## Sn4Ag2Au (C2/m)
PET-OMat-S (machine-learned potential) results
volume: 24.2 Å3/atom

## AlSn5Co6 (Cmmm), treated as non-magnetic
HSE06 results
density of states within about 0.4 eV of the Fermi energy: 0.516 states/eV per atom
energy relative to the ferromagnetically initialized state: 567.4 meV per Co atom

## In3Na (Pm-3m)
r2SCAN results
density of states within about 0.4 eV of the Fermi energy: 0.409 states/eV per atom
G_Hill: 17.46 GPa
Young's modulus E in the Hill approximation: 44.86 GPa
C11: 54.83 GPa
C12: 24.78 GPa
C44: 19.29 GPa

## alpha-Ga4GeO8 (C2/m)
PBEsol results
volume: 10.9 Å3/atom
measured: volume 10.84 Å³/atom (diffraction)

## In2SiSTe2 (I4mm)
PET-OMat-S (machine-learned potential) results
remark: without LO-TO splitting
highest phonon wavenumber at q = 0 (without LO–TO splitting): 377 1/cm

## PdCo2Fe5 (I-4m2), biaxially strained by +0.5% in the (001) plane
PBEsol results
density of states within about 0.2 eV of the Fermi energy: 0.953 states/eV per atom
spin polarization ratio near the Fermi energy: -57.20 %
largest atomic spin magnetic moment: 2.665 μB
elastic strain energy: 0.174 meV/atom
avg. in-plane stress (+ = tension): 0.732 GPa

## Pb2ZrTiO6 (Pmm2), +0.75% biaxial strain in the (001) plane
PBE0 results
theoretical band gap: 4.12 eV

## SnRbTe2 (I4/mcm)
PBEsol results
formation energy per atom: -0.54 eV per atom